| Crystal | Symmetry | experiment | Theory | Remark | Result |
|---|---|---|---|---|---|
| CsAcMo2O8 | P-3m1, no. 164 | - | HSE06 | - | computed least direct gap 6.04 eV; density 4.03 g/cm³ |
| K2RuO4 | P-3m1, no. 164 | - | r²SCAN | - | computed least direct gap 1.25 eV |
| Cd2B2O5 | P-1, no. 2 | - | HSE06 | - | computed least direct gap 4.43 eV |
| TiTaMoO6 | P-31m, no. 162 | - | r2SCAN+U | - | computed least direct gap 1.97 eV |
| Pb2HfTiO6 | P4mm, no. 99 | - | r2SCANh | - | computed least direct gap 3.23 eV; density 9.14 g/cm³; energy above competing phases 34 meV/atom |
| CsMnCl3 | P63/mmc, no. 194 | - | r2SCAN+U | - | computed least direct gap 4.61 eV |
| ErAgW2O8 | C2/m, no. 12 | - | HSE06 | 4f levels left out | computed least direct gap 4.59 eV |
| LiPO3 | P212121, no. 19 | LiPO3 (monoclinic, P2/c): density 2.461 g/cm³ | HSE06 | - | computed least direct gap 7.67 eV; density 2.23 g/cm³; energy above competing phases 31 meV/atom |
| Na6ZnO4 | P63mc, no. 186 | - | HSE06 | - | computed least direct gap 3.18 eV |
| YCuOS | P4/nmm | - | HSE06 | - | computed least direct gap 2.72 eV |
| SrZrF6 | Fm-3m, no. 225 | - | PBE0 | - | computed least direct gap 10.12 eV; density 2.79 g/cm³; energy above competing phases -19 meV/atom |
| RbHgF4 | Cmmm, no. 65 | - | HSE06 | - | computed least direct gap 2.30 eV; density 5.30 g/cm³ |
| Cs2CuSb | Cmcm, no. 63 | - | HSEsol | - | computed least direct gap 1.91 eV; computed band gap with spin-orbit coupling 1.82 eV; density 4.81 g/cm³; energy above competing phases -11 meV/atom |
| BaAgSeF | P4/nmm, no. 129 | - | HSE06 | - | computed least direct gap 2.24 eV; density 6.29 g/cm³; energy above competing phases -39 meV/atom |
| Li4PbSb2 | R-3m | - | HSE06 | - | computed least direct gap 1.49 eV |
| CaTaO2N | Cc, no. 9 | CaTaO2N (orthorhombic perovskite, Pnma): band gap 2.4 eV (powder, diffuse reflectance) | HSE06 | - | computed least direct gap 3.47 eV; density 7.08 g/cm³; energy above competing phases 18 meV/atom |
| Cu2Zn2Al4Te9 | C2, no. 5 | - | HSE06 | - | computed least direct gap 2.28 eV |
| BN | Fmm2, no. 42 | BN (hexagonal (layered), P63/mmc): smallest direct gap 6.42 eV (film, 300 K, photocurrent excitation spectroscopy) | HSE06 | - | computed least direct gap 5.94 eV |
| CsMoCl3 | P-6m2, no. 187 | - | r2SCAN+rVV10 | - | computed least direct gap 0.84 eV |
| BaCu2Te2 | Pnma, no. 62 | - | HSE06 | - | computed least direct gap 1.23 eV |
| BaPtTeO6 | P312 | - | HSE06 | - | computed least direct gap 3.96 eV |
| durangite (NaAl(AsO4)F) | - | - | HSE06 | - | computed least direct gap 6.01 eV |
| Na2LaAcS4 | R-3m, no. 166 | - | HSE06 | - | computed least direct gap 3.75 eV |
| CsAuClF2 | C2/m, no. 12 | - | HSE06 | - | computed least direct gap 2.83 eV |
| Tl2ThCl6 | C2/c, no. 15 | - | HSE06 | - | computed least direct gap 4.92 eV |
| RbAuBr4 | P21/c | - | HSE06 | - | computed least direct gap 2.52 eV |
| Hg3Ti5O12 | P2, no. 3 | - | PBE | - | computed least direct gap 3.40 eV |
| YAg2BiSe4 | R-3m, no. 166 | - | HSE06 | - | computed least direct gap 1.55 eV |
| Sn2B2O3Te2 | P3 | - | HSE06 | - | computed least direct gap 0.73 eV |
| TiCCl6F2 | P-1, no. 2 | - | r2SCAN+rVV10 | - | computed least direct gap 2.84 eV |
| Li3Al2VO6 | C2/m, no. 12 | - | r2SCAN+U | - | computed least direct gap 1.67 eV |
| MgTiN2 | R-3m | - | r2SCANh | - | computed least direct gap 2.40 eV; density 4.29 g/cm³; energy above competing phases -134 meV/atom |